DFT (r2SCAN) run on NaHg₄As₃ [#166] finished: density = 8.37 g/cm³, decomposition energy ΔEd (compound minus competing phases) = 122 meV per atom, cohesive energy (E_coh) = 1.47 eV atom⁻¹, electronic DOS g(EF) = 0.13 per eV per atom
r2SCANh run on Na₅LiO₂S [#123] finished: total magnetic moment per atom = 0.00 μB/atom
DFT (r2SCAN) run on potassium hexabromoosmate [#139] finished: V/N = 31.1 Å³/atom; vs measured: K2OsBr6 (Fm-3m): volume 30.35 Å³/atom (diffraction)
r2SCAN+U run on barium monoferrite [#40] finished: computed min. direct gap = 3.60 eV
DFT (r2SCAN) run on CeFe₆Pd₉ [#166] finished: maximum local moment m_max = 3.39 μB, spontaneous magnetization = 1.02 T, spin polarization ratio at the Fermi energy (absolute value) = 59 %, energy advantage of parallel spin alignment over the best alternative arrangement = 5 meV per magnetic atom
hybrid DFT (HSE06) run on Lu₂MgZrO₆ [#36] finished: formation enthalpy = -3.42 eV atom⁻¹
the learned potential PET-MAD, at its own relaxed structure and not DFT's run on ZnPd₂O₄ [#227] finished: mean atomic volume of the MLFF-optimized structure = 11.57 Å³/atom, MLIP formation energy (MLIP-relaxed structures) = -0.673 eV atom⁻¹, formation energy with respect to competing phases, with relaxations and energies from the same ML interatomic potential = 186 meV per atom
DFT (PBE) run on inverse spinel NiFe2O4 [Imma] finished: computed Eg = 0.00 eV
DFT (r2SCAN) run on MoOs₆Si [#187] finished: total magnetic moment per atom = 0.00 μB/atom
DFT (r2SCAN) run on La₂CuO₃F₂ [#66] finished: density = 6.72 g/cm³, decomposition energy ΔEd (compound minus competing phases) = 99 meV per atom, cohesive energy (E_coh) = 5.97 eV atom⁻¹
DFT (r2SCAN) run on Na₂CuCl₄ [#12] finished: V/N = 23.8 Å³/atom
DFT (r2SCAN) run on RbScO₂ [#194], spin-paired calculation finished: density = 4.61 g/cm³, cohesive energy (E_coh) = 5.55 eV atom⁻¹
hybrid DFT (HSE06) run on Na₂ZnTiO₄ [#20] finished: V/N = 14.2 Å³/atom
optB86b-vdW run on Li₂SnSe₃ [#9] finished: total magnetic moment per atom = 0.00 μB/atom
hybrid DFT (HSE06) run on CsCoFeO₄ [#146] finished: computed Eg = 2.92 eV
r2SCAN+rVV10 run on FeF2 [P-3m1] finished: density = 4.37 g/cm³, decomposition energy ΔEd (compound minus competing phases) = 121 meV per atom, cohesive energy (E_coh) = 4.50 eV atom⁻¹; vs measured: FeF2 (P42/mnm): cohesive energy 4.29 eV per atom (heats of formation); FeF2 (rutile, P42/mnm): density 4.28 g/cm³
DFT (PBE) run on VOs3 [P63/mmc] finished: formation enthalpy = -0.10 eV atom⁻¹
hybrid DFT (HSE06) run on OsSbAs [P2/m] finished: computed Eg = 0.95 eV
DFT (PBE) run on CsAgSe [Cmcm] finished: formation enthalpy = -0.71 eV atom⁻¹
hybrid DFT (HSE06) run on NaBe2(BO3)F2 [C2] finished: computed Eg = 7.92 eV
DD-r2SCANH with spin-orbit coupling run on SiAsH [#148] finished: computed Eg = 2.97 eV
DFT (PBE) run on CsLi₂CoH₆ [#65] finished: computed min. direct gap = 1.86 eV
DFT (r2SCAN) run on Ag3CuF6 [I4/m] finished: maximum local moment m_max = 1.05 μB, spontaneous magnetization = 0.00 T, energy advantage of parallel spin alignment over the best alternative arrangement = -31 meV per magnetic atom
hybrid DFT (HSE06) run on Cs₃Li₂F₅ [#199] finished: computed Eg = 7.71 eV
r2SCAN+rVV10 run on K₃Bi₄Se₈ [#166] finished: formation enthalpy = -0.76 eV atom⁻¹
DFT (r2SCAN) run on BaFeNiAs2 [I-4m2] finished: maximum local moment m_max = 2.73 μB, spontaneous magnetization = 0.00 T, spin polarization ratio at the Fermi energy (absolute value) = 0.0 %, energy advantage of parallel spin alignment over the best alternative arrangement = -196 meV per magnetic atom
DFT (PBE) run on Cs₂NiO₂ [#139] finished: density = 4.31 g/cm³, decomposition energy ΔEd (compound minus competing phases) = -64 meV per atom, cohesive energy (E_coh) = 3.62 eV atom⁻¹
DFT (r2SCAN) run on GdWB₂ [#12] finished: total magnetic moment per atom = 1.79 μB/atom
PBEsol+U+V run on FeCrO₃ [#148], element: Fe finished: mean Hubbard parameter U from linear-response calculations = 5.98 eV, mean linear-response V (metal–ligand) = 0.97 eV, d-projected weight at the valence-band maximum (VBM) within PBEsol+U+V = 16 %
DFT (r2SCAN) run on Pb₂VTcO₆ [#127] finished: maximum local moment m_max = 1.39 μB, spontaneous magnetization = 0.00 T
DFT (r2SCAN) run on Rb2Mn3Te4 [Ibam] finished: V/N = 34.0 Å³/atom
DFT (r2SCAN) run on CePtSi₃ [#107] finished: density = 7.77 g/cm³, decomposition energy ΔEd (compound minus competing phases) = 9 meV per atom, cohesive energy (E_coh) = 5.58 eV atom⁻¹, electronic DOS g(EF) = 0.41 per eV per atom